Within PBE, lithium iodide (LiI) in P63mc (biaxial ε∥ = +1.2%, (0001) plane) is found to have a lattice parameter a of 4.621 Å, a unit cell dimension c of 7.324 Å, a ρ_calc of 3.283 g/cm3, a mean distance to the closest neighbouring atom of 2.796 Å, a min. I–1NN distance of 2.796 Å and a maximum first-shell bond length around iodine of 2.805 Å. In the lab, LiI (P63mc) shows a = 4.514, c = 7.311 Å (film, X-ray diffraction). In the lab, unstrained LiI (Fm-3m) shows a density of 4.06 g/cm³ (activated scintillator).